Computed values

| Crystal | Symmetry | Case | Theory | Calculated bandgap energy [eV] | lab value |
|---|---|---|---|---|---|
| PbSb2O6-type SrSb2O6 | P-31m | - | r2SCAN | 3.66 | band gap = 5.0 eV (powder, optical) |
| HfSiTe | P4/nmm, no. 129 | - | r2SCAN | 0.00 | - |
| ZnO | - | +3.6% biaxial strain in the (0001) plane, other dimensions held | GW (G₀W₀@PBE) | 1.76 | unstrained ZnO (hexagonal, P63mc): band gap = 3.3 eV |
| GaAs | - | -2.4% uniaxial strain along [110] | WC | 0.29 | unstrained GaAs (sphalerite, F-43m): band gap = 1.43 eV (at Γ) |
| cubic SrF2 | Fm-3m, no. 225 | - | GW (G₀W₀@PBE) | 10.18 | - |
| fluorite CaF2 | - | -2% biaxial strain in the (001) plane | r2SCAN+rVV10 | 7.95 | unstrained CaF2 (fluorite, Fm-3m): band gap = 12.0 eV |
| Ba3Al3SiGe2H3 | R3, no. 146 | - | PBE+D3(BJ) | 0.67 | - |
| half-Heusler YNiSb | - | +3% uniaxial strain along [001] | LDA | 0.23 | - |
| SrCa | P4/mmm, no. 123 | - | LDA | 0.00 | - |
| 2H-SiC | P63mc | +0.5% biaxial strain in the (10-10) plane | PBEsol | 2.08 | unstrained SiC (2H, P63mc): band gap = 3.2 eV |
| LiBeAs | P4/nmm, no. 129 | - | HSE06@PBE | 1.64 | - |
| chalcopyrite GaAlAs2 | - | - | r2SCAN | 1.80 | - |